| Compound | Symmetry | Method | Shear modulus [GPa] | Modulus of elasticity [GPa] | measured |
|---|---|---|---|---|---|
| Cr4GaC2As | P63/mmc | r2SCAN | 91 | 227 | - |
| YSc2O4 | Pm | r2SCAN | 95 | 240 | - |
| Fe2O3 | C2/m | r2SCAN+U | 66 | 175 | Fe2O3 (hematite, R-3c): shear modulus = 91 GPa (298 K), Young's modulus = 275 GPa |
| TiVO4 | Cmmm | r2SCAN+U | 126 | 324 | - |
| NaBaAlWO6 | P42/mmc | r2SCAN | 105 | 264 | - |
| HfVF6 | R-3 | r2SCAN | 17 | 28 | - |
| Os2HfSn | Fm-3m | r2SCAN+rVV10 | 133 | 339 | - |
| ScHSe | P-6m2 | r2SCAN+rVV10 | 79 | 188 | - |
| FePO4 | P-42c | r2SCAN+U | 18 | 48 | - |
| massicot (PbO) | - | r2SCAN+rVV10 | 15 | 38 | - |
| FeCoGa | P-3m1 | r2SCAN | 48 | 131 | - |
| Ni3Pd11Sb2 | Pmmn | r2SCAN | 48 | 133 | - |
| BiWO4 | P21/c | r2SCAN+U | 53 | 134 | - |
| CuTa2O6 | P21/c | r2SCAN | 79 | 208 | - |
| Cu7MgO8 | P-1 | r2SCAN+U+rVV10 | 55.2 | 146 | - |
| Cr3OsO6F2 | Immm | r2SCAN+rVV10 | 83 | 221 | - |
| Ba2Zn5Mn2As2Te4Se2 | P-4m2 | r2SCAN+rVV10 | 25 | 64 | - |
| VSi4C5 | I-4 | PBEsol | 118 | 297 | - |
| L12 ScAl3 | Pm-3m | r2SCAN | 80 | 186 | shear modulus = 68 GPa, Young's modulus = 166 GPa (L1_2, 298 K) |
| Ba5Ir2O10 | C2221 | r2SCAN | 32 | 82 | - |
| TiAlSi2C3N | P3m1 | r2SCAN | 163 | 394 | - |
| PaIr3B2 | P6/mmm | r2SCAN | 164 | 412 | - |
| TiMnCo4Ge2 | P4/mmm | r2SCAN | 104 | 267 | - |
| zinc-blende CdSe | F-43m | r2SCAN+rVV10 | 14 | 40 | CdSe (F-43m): Young's modulus = 53 GPa (film, on GaSb (211)B substrate, nanoindentation); CdSe (P63mc): shear modulus = 15 GPa (polycrystal, 298 K) |
| NiFe3O5F | P21 | r2SCAN+U | 77 | 204 | - |
| AlReO4 | I41md | r2SCAN | 128 | 329 | - |
| Mg4Ti3VN8 | R-3m | PBEsol | 167 | 399 | - |
| skutterudite CoAs3 | - | r2SCAN | 97 | 231 | - |
| SbAs | Pnma | r2SCAN+rVV10 | 19 | 47 | - |
| Fe3Co4B3 | P63mc | r2SCAN | 111 | 284 | - |
| LuRu | Pm-3m | r2SCAN | 57 | 149 | - |
| CuAl2S4 | Fd-3m | r2SCAN | 34 | 91 | - |